DFT results

formula & space group & case & functional & result & lab value \\
\hline
YScSi2O7 & C2 & -0.75% biaxial strain in the (001) plane & LDA & theoretical direct gap E$_g$,dir 4.710 eV & - \\
rock salt InN & - & starting from the Cmcm structure & PBE & cell volume per atom 13.0 A^3/atom & InN (P63mc): volume = 15.39 Å³/atom (diffraction) \\